Calculated properties

GLLB-SC predicts that tetragonal Ba2TiSnO6 (P4mm) has a calculated energy band gap of 4.35 eV.
GGA-PBE gives orthorhombic CoPdNi2 (Pmm2) (under biaxial strain of -2.4% in the (010) plane) a calculated energy band gap of 0.00 eV.
LDA gives monoclinic Ba8NBi4F (C2/m) ([001] axis strained uniaxially by +1%) a calculated energy band gap of 0.22 eV.
PBEsol+D3(BJ) gives tetragonal CuGaSeTe (I4mm) a calculated energy band gap of 0.00 eV. In experiments on CuGaSeTe (I-42d), the band gap is 1.5 eV (film, optical transmittance and reflectance).
HSE predicts that rutile-type ZrO2 (P42/mnm) has a calculated energy band gap of 5.21 eV. In the lab, ZrO2 (phase not stated) shows a band gap of 5.8 eV (gate oxide).
AM05 gives perovskite RbMnF3 (under biaxial strain of -1% in the (001) plane) a calculated energy band gap of 2.83 eV.
r²SCAN predicts that PbGe (P63mc) (on the lattice of SnGe) has a calculated energy band gap of 0.00 eV.
HSE gives rhombohedral CdCl2 (R-3m) a calculated energy band gap of 4.84 eV. Measurements on it find a band gap of 6.4 eV (single crystal, near-normal-incidence reflectance).
MS2 gives tetragonal ordered Sn0.5Si0.5C (I-42d) a calculated energy band gap of 1.47 eV.
HSE03 predicts that cubic LaAlO3 (Pm-3m) has a calculated energy band gap of 4.56 eV. Measurements on LaAlO3 (R-3c) find a band gap of 5.6 eV (single crystal, optical measurement).
HSE06@PBE gives Ba2AgSb (Fm-3m) (+1% biaxial strain in the (110) plane) a calculated energy band gap of 0.48 eV.
LDA predicts that orthorhombic InB5As6 (Amm2) has a calculated energy band gap of 0.00 eV.
vdW-DF2 gives monoclinic AlB3N2Sb2 (Cm) a calculated energy band gap of 0.00 eV.
rev-vdW-DF2 gives trigonal Ge2BiGaTe5 (P3m1) (P3m1-ordered, unlike-pair fraction 30%) a calculated energy band gap of 0.00 eV.
LDA predicts that a 2D sheet of WSTe has a calculated energy band gap of 1.19 eV.
HSE gives beta-MoSi2 (P6222) a calculated energy band gap of 0.57 eV.
HSE gives tetragonal Ba3Sn2TiO9 (P4/mmm) (under biaxial strain of +1.6% in the (100) plane) a calculated energy band gap of 2.73 eV.
r2SCAN0 gives orthorhombic BiSbSe3 (Pnma) a calculated energy band gap of 1.94 eV.
HSE06@PBE predicts that orthorhombic ordered Mg0.625Cd0.375S (P222) ([100] axis strained uniaxially by -0.5%) has a calculated energy band gap of 3.42 eV.
HSE06@PBE gives monoclinic ordered Ge0.125Si0.875 (C2/m) (under biaxial strain of +0.75% in the (010) plane) a calculated energy band gap of 1.07 eV.
PBE0 predicts that Ge5Si (P3m1) has a calculated energy band gap of 1.31 eV.
GGA-PBEsol predicts that monoclinic Pt7Ni (P2/m) (under biaxial strain of -1% in the (001) plane) has a calculated energy band gap of 0.00 eV.
GGA-PBE predicts that NbN (I41md) (-1% biaxial strain in the (100) plane) has a calculated energy band gap of 0.34 eV. When unstrained NbN (Fm-3m) is measured, the band gap is 0 eV (a metal, no gap).
LDA predicts that trigonal K2AgBr3 (P-3m1) (in the K2AgCl3 lattice) has a calculated energy band gap of 2.67 eV.